How well do first-principles methods describe Ta3Sb (Pm-3n)?

Band gap: experiment: 0 eV (a metal, no gap) | calculated: DFT-PBEsol 0.00 eV; DFT-HSE06 0.00 eV; r2SCAN+SOC 0.00 eV; AM05 0.00 eV; rev-vdW-DF2 0.00 eV; OFR2 0.00 eV; vdW-DF-cx 0.00 eV; SCAN 0.00 eV; PW91 0.00 eV; DFT (LDA) 0.00 eV; LAK 0.00 eV; DFT-r2SCAN 0.00 eV; r2SCAN+D3(BJ) 0.00 eV; DFT-PBE 0.00 eV